We ran r2SCAN on Sr2TiNbO6 (P4/mmm) (-3% biaxial strain in the (001) plane) (remark: without LO-TO splitting) and found that its highest zone-center phonon is 863 cm-1.
We ran Vashishta (force field) on zinc-blende InP (F-43m) (-2% biaxial strain in the (001) plane) (remark: without LO-TO splitting) and found that its highest zone-center phonon is 334 cm-1. In experiments on InP (F-43m), the highest zone-centre phonon is 304 cm⁻¹ (at room temperature, by Raman scattering, on a single crystal).